Simulation summary

Compound & Space group & System & Functional & Remark & Result & experiment \\
\hline
SiSSe & P2$_{1}$/c, no. 14 & - & r²SCAN+D3(BJ) & - & lattice constant a 6.661 Å; lattice constant b 7.676 Å; lattice constant c 6.171 Å; density 3.083 g/cm³; mean distance to the nearest neighbour 2.181 Å; β of the conventional cell 108.2 ° & SiSSe (phase not stated): density 2.67 g/cm³ (orthorhombic, shock-synthesised, X-ray density) \\
NaYO$_{2}$ & P6$_{3}$/mmc, no. 194 & +2% uniaxial strain parallel to [11$\bar{2}$0] & GGA-PBEsol & - & energy relative to the unstrained cell 3.418 meV/atom; uniaxial stress, positive in tension 3.913 GPa & - \\
LiBrF$_{2}$ & P6$_{3}$/mmc, no. 194 & - & CAM-B3LYP+SOC & - & calculated band gap 5.3 eV & - \\
Ca3In2O6 & I4/mmm & - & r²SCAN & - & lowest optical phonon at the zone centre (negative if imaginary) -152.9 cm⁻¹; mean electronic relative permittivity 3.877; long-wavelength refractive index (mean over directions) 1.969 & - \\
Rb$_{2}$In$_{2}$PbSn & P4mm, no. 99 & - & GGA-PBEsol & without LO-TO splitting & top optical phonon 135 cm-1 & - \\
ordered GaP$_{0.25}$As$_{0.5}$Sb$_{0.25}$ & I$\bar{4}$, no. 82 & - & PET-OMAD-S (machine-learned potential) & without LO-TO splitting & top optical phonon 332 cm-1 & - \\
ordered Mg$_{0.4}$Hg$_{0.2}$Zn$_{0.4}$Te & R3m, no. 160 & - & PET-OMat-S (machine-learned potential) & - & bulk modulus 36 GPa & - \\
Ca$_{2}$CuS$_{3}$ & Immm, no. 71 & - & GGA-PBEsol & - & density of states within about 0.2 eV of the Fermi level 0.112 states/eV per atom & - \\
α-Sn & Fd$\bar{3}$m, no. 227 & +1% equibiaxial strain in (110) & HSE & - & energy relative to the unstrained cell 2.026 meV/atom; mean in-plane stress, positive in tension 0.917 GPa & - \\
CuAuAgIn & P4$_{2}$/mmc, no. 131 & lattice fixed to that of PdAuAgIn & r²SCAN & - & resistivity from phonons at 300 K (in the basal plane) 8.282 μΩ cm; resistivity from phonons at 300 K (along c) 10.87 μΩ cm; electron-phonon coupling constant λ 0.540; electrons' mean free path at 300 K 10.37 nm & - \\
LaPdMnGe$_{2}$ & I$\bar{4}$m2, no. 119 & +2% equibiaxial strain in (110) & SevenNet-0 (machine-learned potential) & - & energy relative to the unstrained cell 5.217 meV/atom; mean in-plane stress, positive in tension 2.166 GPa & - \\
ordered In$_{0.2}$Sc$_{0.2}$Al$_{0.6}$N & R3m, no. 160 & - & GGA-PBEsol & - & static permittivity 11 & - \\
Zr2N2Se & P63/mmc & +1% biaxial strain in the (0001) plane & HISS & - & calculated smallest direct gap 2.877 eV; energy relative to the unstrained cell 3.284 meV/atom; mean in-plane stress, positive in tension 3.428 GPa & - \\
ordered In$_{0.75}$Ga$_{0.25}$P$_{0.5}$As$_{0.5}$ & P3m1, no. 156 & - & r²SCAN & - & lattice constant a 4.160 Å; lattice constant c 13.71 Å; density 5.059 g/cm³; mean distance to the nearest neighbour 2.526 Å & - \\
CaRhCoP$_{2}$ & I$\bar{4}$m2, no. 119 & - & PBEsol+SOC & - & net moment 0.2 μB/atom & - \\
In$_{4}$BAs$_{4}$Sb & R3m, no. 160 & at a pressure of 3 GPa & MACE-MPA-0 (machine-learned potential) & - & volume 26 Å³/atom & - \\
AgGaSe$_{2}$ & P3m1, no. 156 & - & r²SCAN & - & volume 22 Å³/atom & AgGaSe2 (I-42d): volume 24.26 Å³/atom (diffraction) \\
ZrPt$_{2}$S$_{2}$Te$_{4}$ & P3m1, no. 156 & +0.75% equibiaxial strain in (0001) & rVV10 & - & lowest optical phonon at the zone centre (negative if imaginary) 24.63 cm⁻¹ & - \\
Hf$_{6}$Nb$_{2}$CrIn$_{3}$ & Cmmm, no. 65 & - & r²SCAN & - & density of states within about 0.4 eV of the Fermi level 0.790 states/eV per atom & - \\
ordered ZnS$_{0.25}$Se$_{0.5}$Te$_{0.25}$ & R3m, no. 160 & - & r²SCAN & - & density 6.242 g/cm³; mean distance to the nearest neighbour 2.636 Å; lattice constant a 3.762 Å; lattice constant c 37.71 Å; mean distance from the Zn site to its 6 nearest neighbours 2.685 Å & - \\
MoO$_{2}$ & R3m, no. 160 & - & optB88-vdW & - & calculated band gap 0.6 eV & - \\
MgPb3Sn2Te6 & C2/m & - & r²SCAN & - & volume 33 Å³/atom & - \\
TeS & P1, no. 1 & - & r²SCAN & doubtful: it relaxed to a cell whose proportions differ from the given one's by over 8%; without LO-TO splitting & top optical phonon 430 cm-1 & - \\
ordered Ga$_{0.75}$Al$_{0.25}$As$_{0.75}$Sb$_{0.25}$ & R3m, no. 160 & - & r²SCAN & - & volume 24 Å³/atom & - \\
VF$_{5}$ & P4/n, no. 85 & at a pressure of 6 GPa & DFT-LDA & - & volume 10 Å³/atom & VF5 (Pnma) at ambient pressure: volume 14.16 Å³/atom (diffraction) \\
ordered TiS$_{1.5}$Se$_{0.5}$ & Pm, no. 6 & - & rev-vdW-DF2 & - & energy of formation -1.4 eV/atom & - \\
KGeNO & Pmmn, no. 59 & - & MACE-MPA-0 (machine-learned potential) & - & energy of formation -0.7 eV/atom & - \\
HfNiCuIn & F-43m & -1% biaxial strain in the (001) plane & optB86b-vdW & - & calculated band gap 0.0 eV & - \\
Hg$_{5}$Sn$_{3}$Se$_{8}$ & R$\bar{3}$m, no. 166 & - & GGA-PBEsol & - & lowest optical phonon at the zone centre (negative if imaginary) 37.43 cm⁻¹ & - \\
VRuCoPt & Pmmm, no. 47 & - & BLYP & - & density of states within about 0.4 eV of the Fermi level 0.883 states/eV per atom & - \\
Ag3Al5 & Amm2 & - & GGA-PBEsol & - & phonon-limited resistivity at 300 K 10 μΩ cm & - \\
HfZrCN & P4/mmm, no. 123 & - & OFR2 & - & volume 12 Å³/atom & - \\